According to DFT (PBEsol), TaMnC [I4̄m2] (remark: not the ground state) has a volume of 11.9 A^3/atom.

At the DFT (PBEsol) level, Zn₂Al₂O₅ [P6₃/mmc] (P = 8 GPa) shows a volume of 9.8 A^3/atom.

According to PET-OMat-S+D3(BJ) (machine-learned potential), TlGaSeTe [R3m] has a volume of 29.6 A^3/atom.

According to DFT (PBE), PtPdHg₂ [C2/m] has a volume of 18.7 A^3/atom.

At the MACE-MPA-0 (machine-learned potential) level, RuNbO4 [Cmmm] shows a volume of 11.7 A^3/atom.

At the DFT (PBE) level, Ba₂PbSn₃O₉ [P4/mmm] (P = 5 GPa) shows a volume of 13.9 A^3/atom.

As measured, BPO4 (I-4) has a volume of 10.38 Å³/atom (diffraction). At the revPBE level, cristobalite-type BPO₄ shows a volume of 11.3 A^3/atom.

At the DFT (PBE) level, Li3Ge [Fm-3m] shows a volume of 15.6 A^3/atom.